NaBrF<sub>6</sub> [R-3m] by optB88-vdW => elastic constant C44 -53.55 GPa
CI3F [Pnma], at 6 GPa by rVV10 => volume 24.8 Å³ per atom
KSnH [P21/m] by r2SCAN => volume 27.4 Å³ per atom
InTlF6 [R-3] by HSE06 => volume 16.6 Å³ per atom
Sn<sub>2</sub>TiS<sub>4</sub>Se<sub>2</sub> [C2/m] by HSE06+D3(BJ) => calculated band gap 0.65 eV
MnRu<sub>5</sub>Ga<sub>4</sub> [P4/mmm] by optB86b-vdW (remark: doubtful: it includes the strain energy of another functional's geometry) => energy of formation -0.23 eV per atom
Rh<sub>8</sub>Ag [I4/mmm] by LDA (remark: doubtful: it includes the strain energy of another functional's geometry) => energy of formation 0.31 eV per atom
Cs2TlAlCl6 [Fm-3m], +1.5% biaxial strain in the (111) plane by PET-OMat-S+D3(BJ) (machine-learned potential) => volume 31.4 Å³ per atom
Zn2CdMg4STe6 [Cm] by PBEsol => volume 30.2 Å³ per atom
Ti<sub>6</sub>ZnBi<sub>2</sub> [P-62m] by SOGGA11 => density of states within about 0.2 eV of the Fermi level 0.842 states/eV per atom
ZrPtSi [P6<sub>3</sub>mc] by PET-OMat-S (machine-learned potential) => volume 17.3 Å³ per atom [measured: ZrPtSi (Pnma): volume 16.17 Å³/atom (295 K, diffraction)]
N [P63/mmc], at 0.5 GPa by r2SCAN+D3(BJ) => calculated smallest direct gap 7.225 eV [measured: N2 (Pa-3): optical gap 8.5 eV (film, 6 K, VUV absorption)]
VRu<sub>2</sub>Ga [P4<sub>2</sub>/mmc] by PET-MAD-S 1.6 (machine-learned potential) => energy of formation -0.46 eV per atom
LaCr<sub>2</sub>SiGeC [P4mm] by vdW-DF2 => net moment 0.21 μB per atom
ordered Cd<sub>0.5</sub>Zn<sub>0.5</sub>Se [Pna2<sub>1</sub>], on the lattice of CdZnS2 by r2SCAN => calculated band gap 1.88 eV [measured: unstrained Cd0.5Zn0.5Se (alloy, F-43m): band gap 2.1 eV (experimental value quoted from Adachi's 2009 compilation)]
MnFeCo<sub>2</sub>Ni [Fmm2] by vdW-DF2 (remark: doubtful: it includes the strain energy of another functional's geometry) => energy of formation 0.16 eV per atom
Sr2CaIrO6 [P21/c] by PBEsol (remark: not the ground state) => density of states within about 0.4 eV of the Fermi level 0.348 states/eV per atom, spin polarisation near the Fermi level 25.33 %
Cr6C5 [C2/m] by r2SCAN => volume 9.2 Å³ per atom
Rb<sub>2</sub>CsNbO<sub>4</sub> [I-42m], +1.5% shear strain between [001] and [100] by M06-SX => calculated band gap 5.03 eV
γ′-Ni<sub>3</sub>Al by BEEF-vdW => elastic Debye temperature 493.0 K [measured: Debye temperature 462 K (from elastic constants, from measured elastic constants)]
anticotunnite Li<sub>2</sub>O, +1.5% uniaxial strain along [001], other dimensions held by mBJ (remark: doubtful: the differences between the cells may be largely numerical noise or rounding) => mean electron mass 0.79 electron masses
TiV<sub>2</sub>CrC<sub>4</sub> [R3m], +1.5% biaxial strain in the (0001) plane, other dimensions held by PBEsol => density of states within about 0.2 eV of the Fermi level 0.551 states/eV per atom, energy relative to the unstrained cell 9.135 meV/atom, mean in-plane stress, positive in tension 10.63 GPa
Mn3Sn [P63/mmc], +2.4% shear strain between [0001] and [1-100] by PBEsol => mean distance to the nearest neighbour 2.492 Å, shortest distance from Mn to its first shell of neighbours 2.427 Å, longest distance from Mn to its first shell of neighbours 2.940 Å
3R graphite (C), +0.75% uniaxial strain along [11-20] by GFN1-xTB (tight binding) => volume 8.6 Å³ per atom [measured: unstrained C (R-3m): volume 8.74 Å³/atom (diffraction)]